| Crystal | Symmetry | Case | Theory | Remark | Result | expt. |
|---|---|---|---|---|---|---|
| beta-BeO | - | at 10 gigapascals | r2SCAN | - | volume 6.8 Å^3/atom | BeO (P42/mnm) at ambient pressure: volume 6.97 Å³/atom (diffraction) |
| B1 InN | - | biaxially strained by -2.4% in the (110) plane | GFN1-xTB (tight binding) | without LO-TO splitting | ω_max(Γ) 307 cm-1 | InN (F-43m): highest zone-centre phonon 457 cm⁻¹ (film, Raman scattering) |
| LiYS2 | I41/amd | - | HSE06 | - | theoretical direct gap Eg,dir 2.943 eV | - |
| Mg2LaTaO6 | R-3 | - | AM05 | doubtful | electron band mass 1.52 mₑ | - |
| Ga4Al3N7 | R3m | - | TM | doubtful: it includes the strain energy of another functional's geometry | E_f -0.91 eV atom⁻¹ | - |
| YCu4Ga2 | I4/mmm | keeping the YCu4Al2 lattice | r2SCAN | - | mean nearest-neighbour (NN) spacing 2.503 Å; mean bond length between the Ga site and its 10 nearest neighbours 2.623 Å | - |
| Zr2RuIn | P4/mmm | - | PBEsol | - | ρ 8.540 g/cm³; mean nearest-neighbour (NN) spacing 2.869 Å; cell length a 3.149 Å; cell length c 7.813 Å; mean bond length between the Ru site and its 8 nearest neighbours 2.775 Å | - |
| Ti4WIr3 | I4/mmm | - | PBEsol | - | elastic modulus C33 404.7 GPa; elastic modulus C44 103.2 GPa; ν_VRH 0.344; isotropic aggregate VP 5.118 km s⁻¹; transverse sound velocity vt of the polycrystalline aggregate 2.497 km s⁻¹; Debye characteristic temperature from elastic data 340.9 K | - |
| Na3AuI2 | I4/mmm | - | LDA | - | electron band mass 0.54 mₑ | - |
| BeCd2STe2 | I-4m2 | - | PBEsol | - | K0 53 GPa | - |
| V3PtN | Pm-3m | - | LDA | - | DOS near EF (about ±0.2 eV) 0.871 states/eV per atom; Voigt–Reuss–Hill shear modulus 144.8 GPa; Hill Young's modulus EH 371.7 GPa; elastic modulus C11 514.9 GPa; elastic modulus C12 171.4 GPa; elastic modulus C44 129.2 GPa | - |
| NaBeSb | P63/mmc | - | r2SCAN | - | κl,avg (300 K) 7.523 W/(m K); in-plane (⊥ c) lattice thermal conductivity at 300 K 10.54 W/(m K); c-axis κ_lat at 300 K 1.486 W/(m K); isotropic average of the lattice thermal conductivity tensor at 300 K in the absence of isotopic disorder 7.594 W/(m K) | - |
| Mg2CdN2 | I4/mmm | - | RPA@r2SCAN | - | E_f -0.38 eV atom⁻¹ | - |
| WTe3Se8 | R-3m | at 2 gigapascals | SCAN+rVV10 | - | DOS near EF (about ±0.4 eV) 0.362 states/eV per atom | - |
| KTaF6 | R-3m | keeping the TlTaF6 lattice | rSCAN | - | theoretical direct gap Eg,dir 6.947 eV | - |
| HfPbS3Te | P3m1 | - | RPA@r2SCAN | - | E_f -0.90 eV atom⁻¹ | - |
| Nb3Co | Fm-3m | - | PBEsol | without LO-TO splitting | ω_max(Γ) 238 cm-1 | - |
| BeCu2SnSe2S2 | C2 | - | evGW@r2SCAN | - | theoretical band gap 1.37 eV | - |
| Be4TeO3 | P-43m | - | MACE-MPA-0 (machine-learned potential) | doubtful: the cell is unstable against strain in DFT | K0 194 GPa | - |
| Tl2SiSe3 | P-1 | - | PBEsol | - | volume 27.9 Å^3/atom | - |
| LiZrRuSb | F-43m | - | LDA (VWN) | - | electron band mass 0.53 mₑ | - |
| BeCd3S4 | P-43m | biaxially strained by -0.5% in the (001) plane | BLYP+D3(BJ) | - | E_strain 0.228 meV atom⁻¹; mean in-plane normal stress in the tension-positive convention -0.337 GPa | - |
| BeZn4S4Se | R3m | - | PBEsol | - | volume 18.8 Å^3/atom | - |
| MgZrPtAg | F-43m | - | HSE06 | - | K0 128 GPa | - |